Simulation summary

| compound | symmetry | case | measured | theory | result |
|---|---|---|---|---|---|
| La<sub>2</sub>CoIn<sub>8</sub> | P4/mmm, tetragonal | - | - | PET-OMat-S (machine-learned potential) | bulk modulus B<sub>0</sub> 56 GPa |
| GaAl<sub>2</sub>As<sub>3</sub> | P3m1, trigonal | - | - | r²SCAN | volume per atom 23 Å³ per atom |
| CsCl-type CsBr | Pm-3m | -1.6% biaxial strain in the (110) plane | unstrained CsBr (Pm-3m): band gap 7.3 eV | HSE | theoretical bandgap energy 5.5 eV |
| zinc blende HgTe | - | -1% biaxial strain in the (110) plane | unstrained HgTe (zincblende, F-43m): density 8.07 g/cm³ | r²SCAN | ρ<sub>calc</sub> 7.737 g/cm³; average nearest-neighbour interatomic distance 2.837 Å; shortest center-to-vertex distance in the Te coordination polyhedron 2.837 Å; d<sub>max</sub> from Te to its first coordination shell 2.841 Å; strain perpendicular to the (110) plane 0.945 % |
| NiCo2TiO6 | R3 | - | - | PET-OMat-S (machine-learned potential) | bulk modulus B<sub>0</sub> 186 GPa |
| Cu<sub>2</sub>TiSeTe<sub>2</sub> | Cmc2<sub>1</sub>, orthorhombic | - | - | r²SCAN | ρ<sub>calc</sub> 6.465 g/cm³; average nearest-neighbour interatomic distance 2.465 Å; length of lattice vector a 12.68 Å; length of lattice vector b 6.490 Å; unit-cell edge length c 6.355 Å; mean bond length between the Ti site and its 4 nearest neighbours 2.623 Å |
| Ru2CuAl2Ga | I4/mmm | - | - | PET-OMat-S (machine-learned potential) | ΔE<sub>f</sub> -0.5 eV/atom |
| Sn<sub>2</sub>BiNbO<sub>6</sub> | R3, rhombohedral | +4.5% uniaxial strain along [11-20] | - | DFT-LDA | hole effective mass m<sub>h</sub>* harmonically averaged over directions 0.628 m0 |
| AgCu<sub>2</sub>SbS<sub>4</sub> | I-42m, tetragonal | - | - | r²SCAN | ΔE<sub>f</sub> -0.3 eV/atom |
| Sc<sub>2</sub>AsSbO<sub>8</sub> | Cmmm, orthorhombic | - | - | r²SCAN | theoretical bandgap energy 1.8 eV |
| Ag3Sn5 | Cm | - | - | GGA-PBEsol | ΔE<sub>f</sub> 0.0 eV/atom |
| Cu6Sn | R-3m | +2.25% biaxial strain in the (10-10) plane | - | r2SCAN+D3(BJ) | near-Fermi-level density of states (DOS, window half-width ≈ 0.2 eV) 0.284 states/eV per atom |
| HfZrMoS<sub>6</sub> | P-31c, trigonal | - | - | rev-vdW-DF2 | degree of spin polarisation around E<sub>F</sub> 29.17 %; maximum local spin moment 1.080 μB |
| Hf<sub>6</sub>PdSn | P3, trigonal | - | - | PET-OMAD-S (machine-learned potential) | volume per atom 20 Å³ per atom |
| Zr3Fe2Co | P4/mmm | - | - | r²SCAN | magnetic moment per atom 0.4 μB per atom |
| TaAgGa<sub>2</sub> | P4/mmm, tetragonal | - | - | TM | near-Fermi-level density of states (DOS, window half-width ≈ 0.2 eV) 0.283 states/eV per atom; mean Fermi velocity ⟨v<sub>F</sub>⟩ 6.435 10⁵ m/s |